formula; space group; system; functional; remark; result; experiment
rhombohedral GaAl6P6As; R3m; -; revPBE0; -; calculated Eg 2.8 eV; -
monoclinic ZnCdGa4O8; C2/m; -; GFN1-xTB (tight binding); -; mean atomic volume 11 Å³ per atom; -
orthorhombic MgRuGa; Pmmm; -; optB88-vdW; without LO-TO splitting; maximum zone-center phonon frequency (no LO-TO splitting) 314 cm⁻¹; -
HfNb3C2N2; P3m1; -; DFT (r2SCAN); -; average DOS within approximately ±0.2 eV of the Fermi level 0.391 states/eV per atom; -
CaPdAlSi2; I-4m2; +3.6% biaxial strain in the (100) plane, other dimensions held; MS0; -; calculated Eg 0.0 eV; -
tetragonal CoAl; P4/mmm; -; DFT (r2SCAN); -; "ρph(300 K) in the ab plane 3.443 uOhm cm; phonon-limited resistivity along the c axis at 300 K 3.430 uOhm cm; electron-phonon coupling constant λ 0.056; mean free path le of conduction electrons at 300 K 86.27 nm"; CoAl (Pm-3m): resistivity = 14 μΩ cm (295 K)
RbH; P63/mmc; -; hybrid DFT (HSE06); -; calculated direct gap Eg,dir 3.773 eV; RbH (Fm-3m): band gap = 4.91 eV (powder, optical transmission)
Hf3TaNi2; Fmm2; -; DFT (r2SCAN); -; calculated Eg 0.0 eV; -